When Cl<sub>3</sub>CsGa (P-1) is calculated with r2SCAN, the electron effective mass m* is 0.97 m_e.
When the neutral Ti<sub>Cr</sub> defect in CCrN<sub>4</sub>Ti<sub>4</sub> (R-3m) (periodic cell with 40 atoms) is calculated with PBEsol+DMFT, the maximum dynamically screened moment of a d shell in the paramagnetic state is 1.734 μB and the maximum equal-time d-shell moment is 2.348 μB.
We ran rev-vdW-DF2 on Zr3GeS2Se6 (P1) and found that its ρ is 4.964 g/cm3, its average nearest-neighbor distance is 2.582 Å, its unit-cell parameter a is 6.459 Å, its b-axis length is 7.479 Å, its length of lattice vector c is 7.482 Å and its Zr–neighbour distance averaged over the 6 closest atoms is 2.664 Å.
When PdPtNi4B2 (Amm2) is calculated with HSE06 (remark: doubtful: it relaxed to a cell whose proportions differ from the given one's by over 8%), the ΔE<sub>f</sub> is -0.22 eV/atom.
We ran PET-MAD-S 1.6 (machine-learned potential) on monoclinic C<sub>5</sub>V<sub>6</sub> (C2/m) and found that its mean atomic volume is 9.8 A^3/atom. As measured, C5V6 (P3112) has a volume of 9.79 Å³/atom (diffraction).
We ran r2SCAN+rVV10 on MoPtSe<sub>8</sub>VW (P2) and found that its ΔE<sub>f</sub> is -0.52 eV/atom.
When the neutral V<sub>Pd</sub> defect (site 3 of 3) in In<sub>4</sub>Pd<sub>5</sub>Pt<sub>4</sub> (P-1) (periodic cell with 26 atoms) is calculated with r2SCAN, the average outward movement of the atoms coordinating the defect site is -0.030 Å and the max. displacement of host atoms is 0.099 Å.
When the neutral V<sub>Sr</sub> defect (site 3 of 3) in Bi<sub>3</sub>OSr<sub>5</sub> (Fmmm) (periodic cell with 36 atoms) is calculated with r2SCAN, the DOS within ~0.4 eV of E<sub>F</sub> is 0.199 states/eV per atom.
When Mg4AgAu5InHg (P2/m) is calculated with r2SCAN+SOC (remark: doubtful: it includes the strain energy of another functional's geometry), the alloy formation enthalpy from the P2/m parent compounds Mg<sub>4</sub>Ag<sub>6</sub>InHg and Mg<sub>4</sub>Au<sub>6</sub>InHg is -17.76 meV/atom.
When the (10-10) surface of MgZrAl (P-62m) (20.4 Å film) is calculated with WC, the calculated band gap E<sub>g</sub> is 0.00 eV.
We ran MACE-MPA-0 (machine-learned potential) on the (010) surface of Ni2Si (Pmmn) (7.5 Å film) and found that its surface energy per unit area is 2.07 J/m2.
We ran RS-DDH on the Au<sub>Zn</sub> defect in BF<sub>5</sub>Zn (C2/c) (1-in-4 replacement) (remark: doubtful) and found that its calculated maximum gap around the Fermi energy is 6.683 eV.
When the CoMo<sub>2</sub>NiSi<sub>2</sub>(11-20) surface (R3m) (film 3.9 angstroms in thickness) is calculated with r2SCAN, the average nearest-neighbor distance is 2.276 Å, the slab thickness between the outermost nuclei is 2.065 Å and the minimum nearest-neighbour distance is 2.204 Å.
We ran PBEsol on the (11-20) surface of RuRh2Pd (R-3m) (4.0 Å film) and found that its surface energy per unit area is 2.71 J/m2.
When a 2D sheet of TaTe<sub>6</sub>Zr<sub>2</sub> (C2/m) (thickness 1 layer) is calculated with LDA, the work function is 4.78 eV.
We ran HSE03 on the Ca<sub>2</sub>SrTe<sub>3</sub>(010) surface (Immm) (film 16.1 angstroms in thickness) and found that its electron affinity (EA) is 2.59 eV.